Computed values

At the DFT-PBE level, NiSrOS [Pmmm] (remark: doubtful) shows a spin polarisation near the Fermi level of -55.37 % and a largest spin moment on one atom of 0.450 μB. According to DFT-PBEsol, a sheet of Hf2ZrTaSe8 has a work function of 5.1 eV. At the DFT-r2SCAN level, Ru2FeBi [Fm-3m] (on the lattice of Ru2FeSn) shows a density of states within about 0.2 eV of the Fermi level of 0.505 states/eV per atom, a mean Fermi velocity of 2.951 10⁵ m/s, a spin polarisation near the Fermi level of -42.43 % and a largest spin moment on one atom of 3.314 μB. According to PET-OMAD-S (machine-learned potential), TiS [P-6m2] (+2% uniaxial strain along [0001]) has an energy relative to the unstrained cell of 5.201 meV/atom and a uniaxial stress, positive in tension of 5.692 GPa. According to HSE06@PBE, InAl3Hg2Se8 [C2] has a computed band gap of 2.1 eV. According to DFT-PBE, Ni3CoSi4 [R3] (-3% biaxial strain in the (0001) plane) has a strain normal to the (0001) plane of 2.992 %. At the SevenNet-l3i5+D3(BJ) (machine-learned potential) level, Ti2CaBaO6 [P4/mmm] (-1.6% biaxial strain in the (110) plane) shows an energy relative to the unstrained cell of 6.993 meV/atom and a mean in-plane stress, positive in tension of -5.906 GPa. According to DFT-PBE, AlGa2ScN4 [P-42m] (remark: without LO-TO splitting) has a top optical phonon of 679 cm-1. At the PBE+D3(BJ) level, Al5InN5Sb [P3m1] (-2% biaxial strain in the (0001) plane) shows a computed band gap of 0.0 eV. According to SevenNet-l3i5+D3(BJ) (machine-learned potential), Zn3CdO4 [Amm2] (+1.5% biaxial strain in the (001) plane) has an energy relative to the unstrained cell of 1.171 meV/atom and a mean in-plane stress, positive in tension of 0.930 GPa. At the DFT-PBE level, CdMnTe2 [Cmmm] shows a lattice constant a of 8.425 Å, a lattice constant b of 11.96 Å, a lattice constant c of 4.190 Å, a density of 6.646 g/cm³, a mean distance to the nearest neighbour of 2.971 Å and a shortest distance from Mn to its first shell of neighbours of 2.971 Å. According to PET-OMAD-S (machine-learned potential), Cs2AgBiF6 [Fm-3m] has a volume of 20 Å³/atom. At the DFT-PBE level, AlZnCuSb2 [Pmmm] shows a density of 6.095 g/cm³, a mean distance to the nearest neighbour of 2.693 Å, a lattice constant a of 3.175 Å, a lattice constant b of 4.021 Å, a lattice constant c of 8.526 Å and a mean distance from the Sb site to its 6 nearest neighbours of 2.899 Å. At the DFT-r2SCAN level, Li2SbNbO6 [R-3] (-2% uniaxial strain along [11-20]) shows a hole mass (harmonic mean over directions) of 2.146 m_e. According to rigid-ion Morse (force field), ZrSiO4 [P321] has a volume of 21 Å³/atom. In experiments on ZrSiO4 (I41/amd), the volume is 10.93 Å³/atom (diffraction). According to PET-OMat-S (machine-learned potential), Co2NiPt [C2/m] has a volume of 12 Å³/atom.